Simulation summary

compound & symmetry & system & method & result & experiment \\
\hline
RuGa15Ge4Sb8Te4 & Cm & (20-1) surface & r2SCAN+rVV10 & surface energy 0.68 J m⁻² & - \\
Sc2SnTe4 & No. 12 & - & derived from HSE06, and from the study of doping limits (r2SCAN+rVV10, against HSE06's band edges) & energy difference between the n-type and p-type doping limits 0.38 eV & - \\
wurtzite indium(III) nitride & - & interstitial Ca atom & r2SCAN meta-GGA & binding energy of a single interstitial Ca atom -1.63 eV; insertion voltage for a single Ca atom -0.81 V; relaxation volume of one Ca interstitial 22.8 Å3; total magnetic moment of the cell with one extra Ca atom relative to the pristine cell 0.00 μ_B & - \\
manganese trifluoride & No. 167 & - & r2SCAN meta-GGA & cell volume per atom 13.5 Å3/atom & MnF3 (C2/c): volume 12.55 Å³/atom (diffraction) \\
LaSbO & No. 11 & - & r2SCAN meta-GGA & shear modulus G 27 GPa; elastic modulus (E) 70 GPa & - \\
Pd4Se & No. 114 & (100) slab & r2SCAN+rVV10 & work function 5.00 eV & - \\
Sc16RhAl47 & No. 139 & - & r2SCAN meta-GGA & magnetization M 0.00 μB per atom & - \\
ordered Sb2Te2.5S0.5 & No. 8 & (40-1) slab & r2SCAN+rVV10 & surface energy 0.28 J m⁻² & - \\
Y3GaO6 & No. 36 & - & evGW0 & theoretical energy gap 6.27 eV & band gap 5.49 eV (powder, UV-visible absorption) \\
Na3LiHf2S6 & C2/m & In on Hf's site & the study of a defect (r2SCAN, against HSE06's band edges, with one trapped carrier's self-interaction removed) & defect formation energy at mid-gap under the most favorable growth conditions 0.29 eV & - \\
Zr3SiC2 & P63/mmc & - & r2SCAN meta-GGA & formation energy per atom -0.92 eV/atom & - \\
LiCuGa2Te4 & No. 82 & - & HSE06+D3 & theoretical energy gap 1.94 eV & - \\